First-principles data

Formula & Symmetry & System & Functional & Remark & Result & observed \\
\hline
Nb2V2Pt & Pm, #6 & Pm atomic arrangement with 55% mixed pairs & TASK & - & DOS within ~0.4 eV of EF 1.009 states/eV per atom & - \\
SrPdAl2 & P21/m, #11 & - & DFT (PBEsol) & doubtful: it relaxed to a cell whose proportions differ from the given one's by over 8% & DOS within ~0.4 eV of EF 0.470 states/eV per atom; arithmetic mean of the Voigt and Reuss shear moduli 34.17 GPa; aggregate Young's modulus Y (VRH) 85.38 GPa; maximum zone-centre phonon frequency ω_max of the modelled cell 325.8 cm⁻¹; polycrystalline Poisson's ratio ν (Hill average) 0.249; polycrystalline longitudinal elastic wave velocity vl 4.651 km/s & - \\
Co2Ga3 & P-4c2 & on the lattice of Co2Sn3 & DFT (PBEsol) & - & DOS within ~0.4 eV of EF 1.212 states/eV per atom & - \\
V6MnCo & Cmmm, #65 & atomic ordering with Cmmm symmetry & HSE06 hybrid DFT & - & DOS within ~0.4 eV of EF 0.662 states/eV per atom & - \\
La2SbTe & Imma, #74 & - & r2SCAN meta-GGA & - & DOS within ~0.4 eV of EF 0.451 states/eV per atom & - \\
manganese aluminum germanide (MnAlGe) & Pmmn, #59 & magnetic configuration: parallel & SOGGA & - & DOS within ~0.4 eV of EF 0.576 states/eV per atom; spin polarisation in the vicinity of the Fermi level -38.61 %; largest on-site spin moment 1.777 Bohr magnetons & MnAlGe (P4/nmm): ordered moment = 1.4 μB (powder, for Mn, neutron diffraction) \\
Cd3Zn8 & C2/m, #12 & - & HISS & - & DOS within ~0.4 eV of EF 0.249 states/eV per atom & - \\
Ru6In5P & Immm, #71 & - & HSE06 hybrid DFT & - & DOS within ~0.4 eV of EF 0.444 states/eV per atom & - \\
Nb3HfSi2Sn2 & P-6m2, #187 & - & r2SCAN meta-GGA & - & DOS within ~0.4 eV of EF 0.463 states/eV per atom & - \\
TaV3B4 & Cm, #8 & atomic ordering with Cm symmetry & BEEF-vdW & - & DOS within ~0.4 eV of EF 0.327 states/eV per atom & - \\
Ni9ZnBi2 & P4/mmm & - & DFT (PBEsol) & - & DOS within ~0.4 eV of EF 0.832 states/eV per atom; spin polarisation in the vicinity of the Fermi level -8.30 %; arithmetic mean of the Voigt and Reuss shear moduli 70.23 GPa; aggregate Young's modulus Y (VRH) 185.7 GPa; C11 257.0 GPa; C12 127.6 GPa & - \\
Sc7Ni2Te2 & Imm2, #44 & uniaxial strain ∥ [100]: +3%, transverse dimensions constant & r2SCAN+rVV10 & - & DOS within ~0.4 eV of EF 0.867 states/eV per atom; strain-induced change in total energy 7.755 meV per atom; uniaxial stress σ (positive in tension) 3.679 GPa & - \\
Hf4InC3 & P63/mmc, #194 & - & TASK & - & DOS within ~0.4 eV of EF 0.183 states/eV per atom & - \\
NbS2 & P63/mmc & - & LDA (VWN) & - & DOS within ~0.4 eV of EF 0.600 states/eV per atom & - \\
Hf3Pd4Si4 & Immm, #71 & fixed Nb3Pd4Si4 cell & r2SCAN+SOC & doubtful: the average over energy may be far from the value at the Fermi level itself, and can even change the other way & DOS within ~0.4 eV of EF 0.299 states/eV per atom & - \\
Lu2Zn3Si & Fmmm & - & HISS & - & DOS within ~0.4 eV of EF 0.392 states/eV per atom & - \\